Simulation summary

* SnTi2O6 [C2], Sb_{Ti}, 1-in-8 replacement: PBEsol total spin magnetic moment of the cell 1 μ_B, maximum spin magnetic moment on a single atom 0.148 μ_B
* In4GaAs2Sb3 [Cm], Ga_{Sb}× (site 3 of 3), 30-site supercell, all Δμ = 0 relative to the elemental phases: PBEsol (remark: doubtful) formation energy E_f 1.1 eV
* Li4PH [I41/a], (001) face, 15.1 Å thick film: r²SCAN (remark: doubtful) shortest interatomic distance 1.804 Å
* Si3Ge2Sn [P3m1], (11-20) surface, 6.0 Å film, hydrogen-capped: HSE06 calculated minimum vertical band gap 2.120 eV
* La2Sb [I4/mmm]: LDA unit cell dimension a 4.521 Å, lattice parameter c 17.94 Å [experiment: a = 4.629, c = 18.098 Å (diffraction)]
* KAgO2 [P21/c], (010) surface, 3.7 Å film: HSE06@PBE calculated band gap 3.0 eV
* KSn4P3O12 [R3c]: PBE formation energy -2.0 eV/atom
* roquesite (CuInS2), (110) face, 9.9 Å thick film: PBE mean nearest-neighbour distance 2.327 Å, slab thickness d between the centres of the outermost atoms 8.295 Å, shortest interatomic distance 2.215 Å
* SbGaSe2Te [Cm], two-dimensional (2D) nanosheet, 2-layer-thick film: PBE+D3(BJ) (remark: doubtful) D(E) averaged from about 0.2 eV below to about 0.2 eV above EF 0.160 states/eV per atom
* wurtzite GaAs [P63mc], (11-20) face, 6.0 Å thick film: PBEsol mean nearest-neighbour distance 2.447 Å, slab thickness d between the centres of the outermost atoms 4.456 Å, shortest interatomic distance 2.426 Å
* Ba2F2BrCl [P4mm], neutral H interstitial, 24-atom cell: PBEsol displacement d_max of the most displaced host atom 0.106 Å
* Ga3Al2P5 [R3m], (11-20) surface, 5.8 Å film: r²SCAN (remark: doubtful: it includes the strain energy of another functional's geometry) specific surface energy 1.0 J/m^2
* 4H-SiC [P63mc], neutral C interstitial, 32-atom cell: optB86b-vdW (remark: doubtful: the moment doesn't fit the electron count, so bands are partly filled on this k-mesh) total spin magnetic moment of the cell 0.836 μ_B, maximum spin magnetic moment on a single atom 0.192 μ_B
* marcasite-type NiSb2, (010) face, 9.4 Å thick film: r²SCAN D(E) averaged from about 0.2 eV below to about 0.2 eV above EF 0.503 states/eV per atom
* ilmenite-type ZnTiO3, Sb_{Ti}, 1-in-8 replacement: PBEsol total spin magnetic moment of the cell 0.926 μ_B, maximum spin magnetic moment on a single atom 0.086 μ_B
* ordered Hf0.5Zr0.5S2 [P2/m]: HSE06@PBE calculated band gap 1.6 eV
* Ge2SiC [P-4m2], Ge_{Si}×, 32 atoms per supercell: GFN1-xTB (tight binding) D(E) averaged from about 0.4 eV below to about 0.4 eV above EF 0.120 states/eV per atom
* Ba5SrPbSnO2 [P4/mmm]: SevenNet-0+D3(BJ) (machine-learned potential) formation energy -1.5 eV/atom
* ordered Cd0.75Zn0.25Se [Cm], (010) face, 10.5 Å thick film: PBEsol+D3(BJ) E_vac − E_CBM 4.1 eV
* TiSnSe4 [C2/m], two-dimensional (2D) nanosheet, 1L: PBE+D3(BJ) formation energy -0.6 eV/atom
* CdB4Sn [Pmmm]: r²SCAN D(E) averaged from about 0.4 eV below to about 0.4 eV above EF 0.246 states/eV per atom
* Sc2AlInN4 [Pmm2]: LDA formation energy -1.5 eV/atom
* anatase-type ZrO2, (110) face, 7.1 Å thick film: PBE E_vac − E_CBM 2.6 eV [experiment: ZrO2 (phase not stated): electron affinity = 2.4 eV]
* Bi2Sb2SeTe5 [C2/m], two-dimensional (2D) nanosheet, 3-layer-thick film: r2SCAN+rVV10 IP 5.0 eV
* La4BiSb [I4mm]: SevenNet-0 (machine-learned potential) lowest zone-centre optic mode frequency (negative when imaginary) 41.66 cm^-1
* AlNbO4 [Pbcn], (010) face, 5.6 Å thick film: r²SCAN specific surface energy 0.9 J/m^2
* Al5AsSb4 [Cm]: r²SCAN calculated density 4.118 g/cm^3, mean nearest-neighbour distance 2.594 Å, unit cell dimension a 14.25 Å, lattice constant b 4.304 Å, lattice parameter c 10.53 Å, ∠(a, c) of the conventional cell 119.6 degrees
* Sc5InN6 [P-3m1], V_{Sc}× (site 3 of 3), 48 atoms per supercell: LDA (remark: doubtful: the moment doesn't fit the electron count, so bands are partly filled on this k-mesh) total spin magnetic moment of the cell 0.875 μ_B, maximum spin magnetic moment on a single atom 0.134 μ_B
* CoAl2O4 [Fd-3m], Zn substituting for Co, 1 in 4: vdW-DF (remark: doubtful: it includes the strain energy of another functional's geometry) energy of substitution -1.7 eV
* Sn3Ge2Si [P3m1], As_{Sn} (next to 3 Ge and 1 Sn), 1-in-12 replacement: PBE energy of substitution 0.4 eV
* ZrC, (001) thin film, roughly 12 Å in thickness, outermost Zr sites occupied by Nb: PBEsol D(E) averaged from about 0.2 eV below to about 0.2 eV above EF 0.182 states/eV per atom
* face-centered cubic Ru, Au_{Ru}, 1-in-27 replacement: LDA (VWN) D(E) averaged from about 0.4 eV below to about 0.4 eV above EF 0.987 states/eV per atom